* NbO4Ru (Cmmm, No. 65), +2.4% strain applied along the [010] axis: PBEsol lattice parameter a 6.519 Å, b lattice parameter 6.755 Å, c-axis length 3.059 Å, theoretical density 6.361 g/cm³, average nearest-neighbor distance 2.000 Å, shortest Ru–X distance (X in the first shell) 1.985 Å
* Mn2STe (Cm): PBEsol lattice parameter a 6.857 Å, b lattice parameter 4.022 Å, c-axis length 6.420 Å, theoretical density 5.217 g/cm³, average nearest-neighbor distance 2.362 Å, β (conventional cell) 104.3 deg
* AlAgCu2 (P2/m): PBE lattice parameter a 4.581 Å, b lattice parameter 2.828 Å, c-axis length 4.621 Å, theoretical density 7.620 g/cm³, average nearest-neighbor distance 2.692 Å, β (conventional cell) 107.5 deg
* Fe6Sn6Zr (P6/mmm, No. 191): PBE lattice parameter a 5.369 Å, c-axis length 8.918 Å
* HfO6Sr2Ti (Fm-3m, No. 225): PBEsol lattice parameter a 7.988 Å, theoretical density 6.485 g/cm³, average nearest-neighbor distance 2.133 Å
* CCl12Ga7 (R-3, No. 148): PBE lattice parameter a 13.07 Å, c-axis length 9.141 Å, theoretical density 3.409 g/cm³, average nearest-neighbor distance 2.404 Å
* GeSi3 (C2/m, No. 12): PBE lattice parameter a 13.00 Å, b lattice parameter 3.921 Å, c-axis length 6.784 Å, theoretical density 3.062 g/cm³, average nearest-neighbor distance 2.386 Å, β (conventional cell) 100.1 deg
* ferroelectric orthorhombic O2Zr, biaxially strained by -1% in the (001) plane: PBEsol lattice parameter a 5.206 Å, b lattice parameter 5.004 Å, c-axis length 5.108 Å, theoretical density 6.151 g/cm³, average nearest-neighbor distance 2.060 Å, shortest Zr–X distance (X in the first shell) 2.028 Å [lab value: O2Zr (Pca21): a = 5.26, b = 5.068, c = 5.077 Å (diffraction, on the paper's own axes); unstrained O2Zr (monoclinic, P21/c): density = 5.7 g/cm³]
* Ge3Si5C4 (Pm), at 5 GPa: PBE lattice parameter a 4.847 Å, b lattice parameter 2.926 Å, c-axis length 11.21 Å, theoretical density 4.248 g/cm³, average nearest-neighbor distance 1.918 Å, shortest Si–X distance (X in the first shell) 1.836 Å
* GaInTe2 (I4/mcm, No. 140): PBEsol lattice parameter a 8.262 Å, c-axis length 6.679 Å, theoretical density 6.407 g/cm³, average nearest-neighbor distance 2.828 Å, shortest In–X distance (X in the first shell) 3.339 Å, maximum first-shell bond length around indium 3.471 Å
* CoSiTi (P-62m, No. 189), biaxially strained by -3.6% in the (11-20) plane: PBE lattice parameter a 5.912 Å, c-axis length 3.579 Å, theoretical density 6.006 g/cm³, average nearest-neighbor distance 2.365 Å, shortest Ti–X distance (X in the first shell) 2.502 Å, maximum first-shell bond length around titanium 3.191 Å
* ZnMnTe2 (Pmmm), +1.5% biaxial strain in the (010) plane: PBEsol lattice parameter a 4.025 Å, b lattice parameter 3.937 Å, c-axis length 5.758 Å, theoretical density 6.834 g/cm³, average nearest-neighbor distance 2.815 Å, shortest Zn–X distance (X in the first shell) 2.815 Å
* tetragonal InTe (I4/mcm, No. 140): PBE lattice parameter a 8.614 Å, c-axis length 7.222 Å, theoretical density 6.009 g/cm³, average nearest-neighbor distance 3.048 Å, shortest Te–X distance (X in the first shell) 2.860 Å, maximum first-shell bond length around tellurium 2.860 Å [lab value: a = 8.437, c = 7.139 Å (TlSe type, tetragonal), density = 6.29 g/cm³ (tetragonal)]
* HfO6Pb2Ta (P4/mmm, No. 123): PBEsol lattice parameter a 4.079 Å, c-axis length 8.144 Å, theoretical density 10.66 g/cm³, average nearest-neighbor distance 2.188 Å
* NbO6RuSr2 (I4/m, No. 87), biaxially strained by -0.8% in the (001) plane: PBEsol lattice parameter a 5.532 Å, c-axis length 7.993 Å, theoretical density 6.316 g/cm³, average nearest-neighbor distance 2.101 Å, shortest Ru–X distance (X in the first shell) 1.983 Å, maximum first-shell bond length around ruthenium 2.010 Å
* As2TaW (Pmm2, No. 25): r2SCAN lattice parameter a 3.376 Å, b lattice parameter 3.388 Å, c-axis length 5.851 Å, theoretical density 12.77 g/cm³, average nearest-neighbor distance 2.577 Å, shortest W–X distance (X in the first shell) 2.569 Å